At the r²SCAN level, MnNi14Sn [P4/mmm] shows a lattice constant a of 5.029 Å, a c-axis lattice parameter of 7.105 Å, a crystallographic density Dx of 9.199 g/cm³ and a mean nearest-neighbor separation of 2.458 Å. At the r2SCAN+rVV10 level, triclinic Ge₄Zn₂O₄Br₃Cl [P1, no. 1] (external pressure of 2 GPa) shows a lattice constant a of 6.014 Å, a unit-cell parameter b of 6.487 Å, a c-axis lattice parameter of 6.959 Å, a crystallographic density Dx of 5.178 g/cm³, a mean nearest-neighbor separation of 2.140 Å and a shortest Cl nearest-neighbour distance of 2.439 Å. According to r²SCAN, AlTi₄N₃ MAX phase has a lattice constant a of 2.981 Å, a c-axis lattice parameter of 23.39 Å, a crystallographic density Dx of 4.805 g/cm³, a mean nearest-neighbor separation of 2.179 Å, a shortest N nearest-neighbour distance of 2.069 Å and a longest N bond length in the first coordination shell of 2.132 Å. Measurements on it find a = 2.99, c = 23.37 Å and a density of 4.7 g/cm³ (413 MAX phase). At the r²SCAN level, CuGaO2 [Pna21] (-1.6% uniaxial strain along [001]) shows a lattice constant a of 5.369 Å, a unit-cell parameter b of 6.562 Å, a c-axis lattice parameter of 5.355 Å, a crystallographic density Dx of 5.819 g/cm³, a mean nearest-neighbor separation of 1.879 Å and a shortest O nearest-neighbour distance of 1.849 Å. When CuGaO2 (Pna21) is measured, a = 5.46, b = 6.61, c = 5.274 Å (293 K, diffraction, on the paper's own axes). When unstrained CuGaO2 (R-3m) is measured, the density is 6.034 g/cm³ (X-ray).